At the rev-vdW-DF2 level, α-MoTe2 shows a ΔEf of -0.26 eV per atom. When MoTe2 (P21/m) is measured, the formation enthalpy is -84 kJ/mol, or -0.2902 eV/atom (powder, 298.15 K, quoted from O'Hare and Hope). At the PBE+D3(BJ) level, InBP2 (P-3m1) shows a ΔEf of 0.00 eV per atom. According to rVV10, Pb2Si2Se3Te3 (Cm) has a ΔEf of -0.12 eV per atom. At the PET-MAD-S 1.6 (machine-learned potential) level, rock-salt SnP (Fm-3m) shows a ΔEf of 0.00 eV per atom. At the PET-OMat-S (machine-learned potential) level, Fe3Ni5Zn2 (P4/mmm) shows a ΔEf of -0.12 eV per atom. According to DFT (PBEsol), MgZn7S8 (Pm) has a ΔEf of -0.88 eV per atom. At the revPBE level, AuBO2 (R-3m) (remark: doubtful: it includes the strain energy of another functional's geometry) shows a ΔEf of -0.39 eV per atom. At the LAK level, Hf2ZrSiO8 (C222) (remark: doubtful: it includes the strain energy of another functional's geometry) shows a ΔEf of -3.51 eV per atom.